Simulation summary

| crystal | symmetry | functional | remark | volume [Å³/atom] | experimental value |
|---|---|---|---|---|---|
| Al4P3N | Pm-3m, no. 221 | vdW-DF3-opt2 | - | 14.5 | - |
| WRh3 intermetallic | P63/mmc, no. 194 | PET-OMAD-S (machine-learned potential) | - | 13.9 | volume 14.00 Å³/atom (diffraction) |
| SrGeF | C2/m, no. 12 | PET-MAD-S 1.6+D3(BJ) (machine-learned potential) | - | 20.5 | - |
| YScIn2N4 (yttrium scandium indium nitride) | P21/m, no. 11 | DFT-HSE06 | - | 12.7 | - |
| CoRhAs2 (cobalt rhodium arsenide) | Pmn21, no. 31 | PET-OMat-S (machine-learned potential) | - | 14.8 | - |
| SrYCuS3 (strontium yttrium copper sulfide) | P21/m, no. 11 | DFT-r2SCAN | - | 22.7 | - |
| Cd2SnSe4 (cadmium tin selenide) | I-4, no. 82 | DFT-r2SCAN | - | 29.0 | - |
| Al2TaNbO8 (aluminum tantalum niobium oxide) | P2, no. 3 | MACE-MPA-0+D3(BJ) (machine-learned potential) | - | 10.2 | - |
| AgGe2AsP2 | Cc | SevenNet-0 (machine-learned potential) | - | 22.8 | - |
| BaV2CoO8 (barium vanadium cobalt oxide) | P-3, no. 147 | DFT-PBEsol | doubtful | 13.5 | - |
| CaYIr2Ga intermetallic | Imm2, no. 44 | PET-OMAD-S (machine-learned potential) | - | 19.7 | - |
| C15 TaV2 | Fd-3m | DFT-PBEsol | - | 14.6 | volume 15.29 Å³/atom (diffraction) |